Q: What does PBE give for Co10NiCu (space group P3m1, no. 156)?
A: The lattice parameter a is 2.502 Å, the cell parameter along the c axis is 24.44 Å, the ρ is 8.922 g/cm³, the average nearest-neighbor distance is 2.465 Å, the d_min(Ni–first shell) is 2.497 Å and the first-shell Ni bond distance (max.) is 2.506 Å.

When TaGa3 (I4/mmm) is measured, a = 3.79, c = 8.94 Å (diffraction).
Task: estimate the PBE result for D022 TaGa3.
Answer: lattice parameter a 3.831 Å, cell parameter along the c axis 8.750 Å, ρ 10.09 g/cm³ and average nearest-neighbor distance 2.709 Å